Formula & Symmetry & Case & Functional & Remark & Result & experiment \\
\hline
RuO2F & C2/c & - & r2SCAN & - & maximum local moment m_max 0.91 μ_B; saturation magnetization 0.00 T; FM stabilisation energy against the most favourable competing order -42 meV per magnetic atom & - \\
LiCaC2N & Cm & gap: HSE06, wavelength: 589, thickness: 500 & an independent-particle absorption spectrum (r²SCAN, shifted to HSE06's gap) & - & calculated absorption onset offset E_onset − E_g 0.30 eV; spread in the absorption edge across light polarizations 0.20 eV; α(589 nm) 0.00 per μm; theoretical maximum solar cell efficiency for a film 500 nm thick 1.1 %; Abbe number (ν_d) 14.0 & - \\
Ba3Lu2O6 & R-3c & - & r2SCAN & - & mean atomic volume 17.3 Å³ per atom & - \\
LaRh2As2 & P4/nmm & - & r2SCAN & - & maximum local moment m_max 0.35 μ_B; saturation magnetization 0.00 T; absolute DOS spin polarization at E_F 0.0 %; FM stabilisation energy against the most favourable competing order -1 meV per magnetic atom & - \\
KNbF5 & C2/c & - & r2SCAN & - & spin polarisation of the current along its most favourable direction 0.0 %; maximum altermagnetic spin splitting 0.00 eV; avg. altermagnetic splitting ΔE_avg 0.000 eV; stabilization energy of the best altermagnetic state over the best non-altermagnetic state -10.0 meV per magnetic atom & - \\
KBa2CrTe5 & Cmcm & - & r²SCAN+rVV10 & the magnetic order is undecided & total magnetic moment per atom 0.32 Bohr magnetons per atom & - \\
SmRh & Pnma & - & PBE & - & E_form -0.69 eV per atom & - \\
Rb2AgFeCl6 & P-3m1 & - & r²SCAN+U+rVV10 & - & mean atomic volume 26.8 Å³ per atom & - \\
antiperovskite Ca3SnO & Pm-3m & - & r2SCAN & - & mean atomic volume 22.4 Å³ per atom & volume = 22.59 Å³/atom (diffraction) \\
GdY2ScO6 & P-1 & - & PBE & - & maximum local moment m_max 6.78 μ_B; saturation magnetization 0.00 T; FM stabilisation energy against the most favourable competing order -4 meV per magnetic atom & - \\
tetragonal CrB & - & - & PBE & - & mass per unit volume 6.25 g cm⁻³; energy relative to competing phases -65 meV per atom; atomization energy per atom 5.72 eV per atom; electronic density of states at the Fermi level N(E_F) 0.52 per eV per atom & density = 6200 kg/m³ (tetragonal) \\
Be2GeSiN4 & I-4 & - & r²SCANh & - & calculated E_g (direct) 4.88 eV; mass per unit volume 4.18 g cm⁻³; energy relative to competing phases 7 meV per atom & - \\
RhBiSb & P21/c & - & r2SCAN & - & total magnetic moment per atom 0.00 Bohr magnetons per atom & - \\
Li2MnCl4 & Imma & - & r²SCAN+U & - & E_form -1.88 eV per atom & - \\
CaInGe & P63/mmc & - & r2SCAN & - & mass per unit volume 4.98 g cm⁻³; atomization energy per atom 3.32 eV per atom; electronic density of states at the Fermi level N(E_F) 0.13 per eV per atom & - \\
Zn2GeSe4 & I-42m & - & HSE06 & - & calculated E_g (direct) 2.55 eV; mass per unit volume 4.94 g cm⁻³; energy relative to competing phases 20 meV per atom & - \\
BaAuPb & P63/mmc & - & r2SCAN & - & shear modulus G 17 GPa; Young's modulus of elasticity 44 GPa & - \\
KBCl4 & I41/a & - & PBE & - & E_form -1.34 eV per atom & - \\
GdRuSi2 & P21/m & - & r2SCAN & - & E_form -0.88 eV per atom & - \\
K3Fe2Cl9 & C2 & transition: Néel & r²SCAN linear response & - & Weiss temperature from linear-response exchange parameters -336 K; linear-response magnon bandwidth W 26 meV; spin-wave velocity v_sw from linear-response theory 11.3 km/s & - \\
FeO & I4/mmm & - & r²SCAN+U & - & maximum local moment m_max 3.37 μ_B; saturation magnetization 0.00 T; FM stabilisation energy against the most favourable competing order -59 meV per magnetic atom & FeO (Fm-3m): ordered moment = 4.03 μB (for Fe, for the composition Fe₀.₉₉O, at 8 K, by neutron diffraction, on a powder) \\
HfNiGa & Pnma & - & r2SCAN & - & mean atomic volume 15.3 Å³ per atom & - \\
Gd4Ag15ZnIn4 & R3m & - & r2SCAN & - & mass per unit volume 9.57 g cm⁻³; energy relative to competing phases 20 meV per atom; atomization energy per atom 3.16 eV per atom; electronic density of states at the Fermi level N(E_F) 0.23 per eV per atom & - \\
CaSbTe & P4/nmm & - & r2SCAN & - & total magnetic moment per atom 0.00 Bohr magnetons per atom & - \\
Mn2VCl6 & P-31m & - & r²SCAN+U+rVV10 & - & total magnetic moment per atom 0.78 Bohr magnetons per atom & - \\
FeVO3 & R-3 & - & r²SCANh & - & maximum local moment m_max 3.86 μ_B; saturation magnetization 0.70 T; FM stabilisation energy against the most favourable competing order -188 meV per magnetic atom & FeVO3 (phase not stated): saturation moment per atom = 0.03 μB (4.2 K, at 11 kG, weak net moment, vibrating coil magnetometer) \\
CsLa2I5 & I4/mcm & compare: mixture & RPBE & - & volume V from the Hammer–Hansen–Nørskov functional (RPBE) 47.39 Å³ per atom; RPBE formation energy -1.378 eV per atom & - \\
NiOsSb4 & P2/m & - & r2SCAN & - & calculated bandgap energy 0.00 eV & - \\
Na2PtS2 & Cmc21 & - & PBE & - & calculated E_g (direct) 1.58 eV & - \\
NdMnSb2 & P4/nmm & - & r2SCAN & 4f moments left out; the magnetic order is undecided & maximum local moment m_max 4.15 μ_B; saturation magnetization 0.00 T; absolute DOS spin polarization at E_F 0.0 %; FM stabilisation energy against the most favourable competing order -3 meV per magnetic atom & - \\
CaRu2GeAs & I4mm & - & r²SCAN+rVV10 & - & E_form -0.66 eV per atom & - \\
CsNbI3 & P63/mmc & - & r²SCAN+rVV10 & - & E_form -0.99 eV per atom & - \\